Simulation summary

compound	symmetry	case	theory	remark	result	experimental value
MoNbGe4	C2/m	-	r²SCAN	-	density 8.482 g/cm³; mean distance to the nearest neighbour 2.718 Å; lattice constant a 8.998 Å; lattice constant b 3.346 Å; lattice constant c 6.717 Å; β of the conventional cell 111.8 °	-
BeRbK3As2	R3m	fixed K3RbBeP2 cell	r²SCAN+D3(BJ)	-	lowest optical phonon at the zone centre (negative if imaginary) 38.24 cm⁻¹; mean electronic relative permittivity 4.226; long-wavelength refractive index (mean over directions) 2.056	-
ZnAu2SiO4	I-4	-	SevenNet-l3i5 (machine-learned potential)	-	lowest optical phonon at the zone centre (negative if imaginary) -53.82 cm⁻¹	-
silver aluminium selenide	P42/m	-	WC	-	lowest optical phonon at the zone centre (negative if imaginary) 22.96 cm⁻¹	-
D019 Co3W	P63/mmc	-	PET-OMat-S (machine-learned potential)	-	volume 11.5 Å³ per atom	volume 11.69 Å³/atom (diffraction)
gamma'-molybdenum monocarbide	-	at a pressure of 8 GPa	r²SCAN	-	lattice constant a 2.889 Å; lattice constant c 11.28 Å; density 8.793 g/cm³; mean distance to the nearest neighbour 2.178 Å; shortest distance from C to its first shell of neighbours 2.171 Å; longest distance from C to its first shell of neighbours 2.198 Å	MoC (phase not stated) at ambient pressure: density 9.2 g/cm³; MoC (γ′, hexagonal, P63/mmc) at ambient pressure: a = 2.932, c = 10.97 Å (x-ray diffraction)
NiCoGe2Si2	R-3m	-	SevenNet-0 (machine-learned potential)	-	energy of formation -0.32 eV per atom	-
GeSi5	I-4m2	-	AK13	-	calculated smallest direct gap 1.496 eV	-
Ti3GeTe8	P2	-	HSE	-	volume 27.6 Å³ per atom	-
chromium dinitride	P-6m2	-	r²SCAN	-	lattice constant a 2.707 Å; lattice constant c 3.678 Å; density 5.693 g/cm³; mean distance to the nearest neighbour 1.548 Å	-
ZnLiCsTe2	I-4m2	-	r²SCAN	without LO-TO splitting	top optical phonon 328 cm⁻¹	-
OsMnSi4	P4/mmm	-	GGA-PBEsol	-	elastic constant C33 444.9 GPa; elastic constant C44 105.1 GPa; Poisson's ratio (Hill average) 0.238; longitudinal speed of sound in a polycrystal 7.034 km/s; transverse speed of sound in a polycrystal 4.126 km/s; elastic Debye temperature 569.8 K	-
HfCoGe2	P4/nmm	+4.5% biaxial strain in the (110) plane, other dimensions held	PET-OMat-S (machine-learned potential)	-	lowest optical phonon at the zone centre (negative if imaginary) 68.69 cm⁻¹	-
In2GaAlSe4	C2	+3% biaxial strain in the (001) plane	r²SCAN	-	volume 28.5 Å³ per atom	-
ZnAgBa4	P4/mmm	-	GGA-PBEsol	-	bulk modulus 16 GPa	-
ferroelectric sodium nitrite	-	at a pressure of 5 GPa	GGA-PBEsol	-	lattice constant a 3.247 Å; lattice constant b 5.345 Å; lattice constant c 5.315 Å; density 2.484 g/cm³; mean distance to the nearest neighbour 1.533 Å; shortest distance from O to its first shell of neighbours 1.264 Å	NaNO2 (Imm2): a = 3.642, b = 5.375, c = 5.653 Å (diffraction, on the paper's own axes); NaNO2 (body-centered orthorhombic, Imm2) at ambient pressure: density 2.168 g/cm³
GaAg3Sr	I4mm	-	r²SCAN+SOC	-	density of states within about 0.2 eV of the Fermi level 0.446 states/eV per atom	-
2H delafossite CuYO2	-	-	r²SCAN	doubtful: two programs disagree under PBEsol	extinction coefficient at 193 nm 0.957	-
Be4S3O	Cm	-	LDA	-	mean electron mass 0.73 electron masses	-
AgSbAs2	I-42d	-	MACE-MPA-0 (machine-learned potential)	-	energy of formation 0.11 eV per atom	-
Ga3Ni4Ge	P4/mmm	-	r²SCAN	without LO-TO splitting	top optical phonon 218 cm⁻¹	-
ordered AlP0.8As0.2	Imm2	-	GGA-PBEsol	doubtful	static permittivity 10.7	-
Ag2BeGeTe4	I-42m	-	GGA-PBEsol	without LO-TO splitting	top optical phonon 451 cm⁻¹	-
L12 Ir3V	-	-	GGA-PBEsol	-	density of states within about 0.2 eV of the Fermi level 0.563 states/eV per atom; mean Fermi velocity 4.709 10⁵ m/s; Drude plasma energy (mean over directions) 5.552 eV; resistivity times mean free path, ρλ (mean over directions) 10.36 10⁻¹⁶ Ω m²	-